r2SCAN ΔSCF gives boron replacing carbon complexed with fluorine at an interstitial site in 4H-SiC (space group P63mc) (4H polytype, charge +2, on the C site with 4 Si at 1.89 Å, atom: Si with 3 C at 1.82 to 1.83 Å and 1 F at 1.85 Å, 1.9 Å from the defect) (remark: such values missed their lab check; the frozen core may make Si's shifts 10 to 20% too large) a Si 2p BE shift referenced to the same crystallographic site in the pristine host of 1.91 eV, a Si 2p core-level binding energy shift relative to the average over Si sites in the perfect crystal of 1.93 eV, an initial-state component of the silicon 2p XPS chemical shift, referenced to the same crystallographic site in the defect-free host of 1.86 eV and a ΔEB(Si 2p) due to final-state effects (vs. the same site in the pristine host) of 0.05 eV.
DFT (r2SCAN) predicts that an In atom (bonded to 5 O; 3.99 Å from the defect) at an O vacancy (charge +2; the missing O was bonded to 3 In; nearest metals In at 2.5 Å, In at 2.6 Å, In at 2.9 Å, Ga at 3.1 Å and In at 3.2 Å) in In-Ga-O in the amorphous phase (In:Ga at. ratio 3:1) (remark: not checked against measurements; a learned potential made the glass; includes a lasting rearrangement of the glass; without the cell's charged background, about 0.2 eV higher per unit of positive charge; with the core hole its sign may differ) has an In 1s binding energy shift in the initial-state approximation, relative to the In mean in the pristine film of 0.21 eV and an initial-state ΔBE(In 1s) vs. the same atom without the defect of 0.01 eV.
rev-vdW-DF2 predicts that solid In(C9H19N)(C3HF6O)3 (C9H19N has SMILES CC1(C)CCCC(C)(C)N1, C3HF6O has SMILES [O-]C(C(F)(F)F)C(F)(F)F) (crystal of discrete molecules packed in P21/c, 4 f.u. in the primitive cell) (remark: this method missed its lab check on differences between like compounds; melting and decomposition are ignored; this method overstates metal-organics' vapor pressures, on average over tenfold; a very soft mode may overstate the entropy and pressure; this functional's sublimation energies depend on the pseudopotentials) has a decimal logarithm of the saturated vapour pressure in Pa at 75 °C of -0.8.
RPBE gives ZrO2 (space group Pca21) (polar orthorhombic structure, axes b < c < a) a unit-cell parameter a of 5.388 Å, a b-axis length of 5.129 Å and a unit-cell edge length c of 5.166 Å. Experimentally, it has a = 5.26, b = 5.068, c = 5.077 Å (diffraction, on the paper's own axes).